Calculated properties

Within optB86b-vdW, zincblende aluminum arsenide (space group F-43m) is found to have a bulk modulus B of 70 GPa. As measured, it has a bulk modulus of 77 GPa (zincblende).
rhombohedral ordered In0.4Al0.6Bi (space group R3m) was studied in PET-OMat-S (machine-learned potential), where its bulk modulus B equals 34 GPa.
Within optB88-vdW, cubic strontium (space group Im-3m) is found to have a bulk modulus B of 12 GPa. As measured, Sr (Fm-3m) has a bulk modulus of 11.6 GPa (300 K).
cubic ordered Sn0.5Si0.5O2 (space group F-43m) was studied in PET-OMat-S (machine-learned potential), where its bulk modulus B equals 106 GPa.
Within PET-OMAD-S (machine-learned potential), trigonal Bi1 Ga2 In1 P2 (space group P3m1) is found to have a bulk modulus B of 57 GPa.
Within MACE-MPA-0 (machine-learned potential), cubic niobium phosphide (space group Fm-3m) is found to have a bulk modulus B of 138 GPa. Experimentally, NbP (I41md) has a bulk modulus of 207 GPa (synchrotron XRD in a diamond anvil cell).
hexagonal Cu1 Ga1 La2 Ni8 (space group P-6m2) was studied in MACE-MPA-0 (machine-learned potential), where its bulk modulus B equals 126 GPa.
Within PET-OMat-S (machine-learned potential), TaCu (space group Pm-3m) is found to have a bulk modulus B of 185 GPa.
fcc nickel was studied in GGA-PBE, where its bulk modulus B equals 200 GPa. In experiments on it, the bulk modulus is 190 GPa (adiabatic).
Within MACE-MPA-0 (machine-learned potential), Fe2PtPd (space group Pmmm) is found to have a bulk modulus B of 187 GPa.
orthorhombic lead sulphide (space group Pnma) (constrained to the SnS lattice) was studied in rVV10, where its bulk modulus B equals 68 GPa. In the lab, unstrained PbS (Fm-3m) shows a bulk modulus of 62 GPa (298 K, adiabatic).
Within r²SCAN+rVV10, rosiaite-type nickel antimonate (space group P-31m) is found to have a bulk modulus B of 158 GPa.